B6Ge (R-3m, no. 166) by rev-vdW-DF2 → lowest optical phonon at the zone centre (negative if imaginary) 144.3 cm⁻¹
CoIrSi4 (R-3m, no. 166) by r2SCAN → density of states within about 0.2 eV of the Fermi level 0.300 states/eV per atom, Drude plasma energy (mean over directions) 5.851 eV, Drude plasma energy (in the basal plane) 6.421 eV, Drude plasma energy (along c) 4.502 eV, resistivity times mean free path, ρλ (mean over directions) 11.45 10⁻¹⁶ Ω m², resistivity times mean free path, ρλ (in the basal plane) 9.557 10⁻¹⁶ Ω m²
Sc2MnAgC (P4/mmm), +1.5% uniaxial strain along [001], other dimensions held by HSE06 → density of states within about 0.4 eV of the Fermi level 0.433 states/eV per atom, largest spin moment on one atom 3.671 μB, energy relative to the unstrained cell 2.308 meV/atom, uniaxial stress, positive in tension 2.801 GPa
Cd2HgMg2S5 (I-4m2, no. 119), 1.5 GPa by PBEsol → volume 23.4 Å³/atom
Mo3Nb5 (P4/mmm, no. 123), under biaxial strain of -1% in the (100) plane by OFR2 → density of states within about 0.2 eV of the Fermi level 0.778 states/eV per atom
MoSi6VW (Fmm2, no. 42) by PET-MAD-S 1.6 (machine-learned potential) → lowest optical phonon at the zone centre (negative if imaginary) 153.4 cm⁻¹
BeCd3STe3 (Cm, no. 8) by SCAN → calculated band gap 1.31 eV
MgTl2SiTe4 (I-42m), +3% uniaxial strain along [100] by r2SCAN → calculated band gap 1.03 eV
HfNb2RuN4 (P3m1) by LDA → density of states within about 0.2 eV of the Fermi level 0.386 states/eV per atom
CoCs2FS2 (P-3m1, no. 164), +0.75% uniaxial strain parallel to [0001] by SOGGA11 → volume 25.1 Å³/atom
Co3NiRh2 (C2/m, no. 12), under uniaxial strain of +2% in the [001] direction, other dimensions fixed by PBEsol → density of states within about 0.2 eV of the Fermi level 1.355 states/eV per atom, spin polarisation near the Fermi level -23.71 %, largest spin moment on one atom 1.845 μB, energy relative to the unstrained cell 4.784 meV/atom, uniaxial stress, positive in tension 6.274 GPa
LaMgPt2Sc (F222, no. 22) by r2SCAN+SOC → volume 21.9 Å³/atom
K2PtCl6-type Br6K2Ru by PBEsol → volume 29.2 Å³/atom
AsBInP (Pmm2, no. 25) by PET-MAD-S 1.6 (machine-learned potential) → volume 18.9 Å³/atom
Cd2CsP2Rb (P4mm, no. 99) by r2SCAN → calculated band gap 0.83 eV
HfO3Sn (R3m, no. 160) by HSE06 → calculated smallest direct gap 3.694 eV
GaGe2InO7 (Imma, no. 74) by HSE06 → mean distance from Ga to its 2 nearest neighbours 1.966 Å
CoInK2O4 (Cm, no. 8) by PBEsol → formation energy -1.26 eV/atom
Al2As3Ga2P (R3m, no. 160) by GFN1-xTB (tight binding) → lowest optical phonon at the zone centre (negative if imaginary) 42.41 cm⁻¹
Mg3S3Se2Zn2 (R3m, no. 160), 1 GPa by r2SCAN → lattice constant a 3.988 Å, lattice constant c 48.77 Å, density 3.394 g/cm³, mean distance to the nearest neighbour 2.394 Å, shortest distance from Zn to its first shell of neighbours 2.326 Å, longest distance from Zn to its first shell of neighbours 2.450 Å
B2NP (R3m, no. 160) by TPSS (remark: doubtful: the gap is so narrow that the bands may be inverted) → electron effective mass 0.39 m_e
C4CdN4PbS4 (C2, no. 5) by r2SCAN (remark: doubtful: it relaxed to a cell whose proportions differ from the given one's by over 8%) → calculated band gap 3.00 eV
O2RbSc (P63/mmc, no. 194), 3 GPa by MS-B86bl → volume 14.8 Å³/atom [measured: O2RbSc (P63/mmc) at ambient pressure: volume = 14.63 Å³/atom (diffraction)]
AsCa4P11 (P1, no. 1) by PBEsol → calculated band gap 0.81 eV